Compound & Space group & Case & Theory & Remark & Result & measured \\
\hline
Al$_3$BNP$_3$ & Cm & - & GGA-PBEsol & without LO-TO splitting & highest zone-center phonon 724 cm⁻¹ & - \\
Zr$_6$Ge$_2$N & P-31m & - & optB88-vdW & - & calculated band gap 0.00 eV & - \\
Ga$_2$Ni$_2$Sr & Fddd & - & r²SCAN & - & volume 18.6 Å³ per atom & - \\
C$_2$Cl$_3$N & P2$_1$/c & at 1.5 gigapascals & rVV10 & - & electron effective mass 1.18 electron masses & - \\
GaNa$_3$I$_4$ & I4/mmm & under uniaxial strain of -3% in the [110] direction & PET-OMat-S (machine-learned potential) & - & volume 35.1 Å³ per atom & - \\
TaNbNi & P4/nmm & - & SevenNet-l3i5 (machine-learned potential) & - & lowest optical phonon at the zone centre (negative if imaginary) 58.44 cm⁻¹ & - \\
CrKCs$_2$F$_6$ & Fm-3m & - & HSE & - & density 4.190 g/cm³; mean distance to the nearest neighbour 2.252 Å; lattice constant a 9.071 Å; mean distance from the K site to its 6 nearest neighbours 2.614 Å & a = 9.004 Å (diffraction) \\
GeSnO3 & R3m & - & GGA-PBEsol & - & elastic constant C33 133.0 GPa; elastic constant C44 45.00 GPa; Poisson's ratio (Hill average) 0.307; longitudinal speed of sound in a polycrystal 5.524 km/s; transverse speed of sound in a polycrystal 2.917 km/s; elastic Debye temperature 405.8 K & - \\